[r²SCAN+rVV10] MgZrAl [#189] (remark: doubtful: it includes the strain energy of another functional's geometry): E_f = -0.25 eV atom⁻¹
[r²SCAN+SOC] CdZn7S6Te2 [Cm], neutral Cd interstitial, 32-atom cell, from the pure elements (remark: doubtful: it includes the strain energy of another functional's geometry): formation enthalpy = 3.14 eV
[PET-OMat-S (machine-learned potential)] Ce2YCd9 [#71]: cell volume per atom = 24.3 A^3/atom
[GGA-PBEsol] IrPb [Cmcm]: cell volume per atom = 20.6 A^3/atom [measured: IrPb (P63/mmc): volume = 19.21 Å³/atom (diffraction)]
[vdW-DF] (110) Hf4CuZn surface [#123], 8.9 Å thick film: mean density of states in a window of roughly ±0.2 eV centred on E_F = 1.116 states/eV per atom
[BEEF-vdW] CoPd2Cu3Sn2 [Pmmm] (remark: doubtful: it includes the strain energy of another functional's geometry): E_mix (ref. Co3Cu3Sn2 and Pd3Cu3Sn2, both Pmmm) = 27.33 meV atom⁻¹
[HISS+SOC] (010) CaBi2O4 surface [#43], 11.9 Å thick film: calculated bandgap energy = 3.19 eV
[HSE12s] (0001) V2Ru surface [#164], 13.3 Å thick film (remark: doubtful: it includes the strain energy of another functional's geometry): surface energy σ = 2.98 J/m²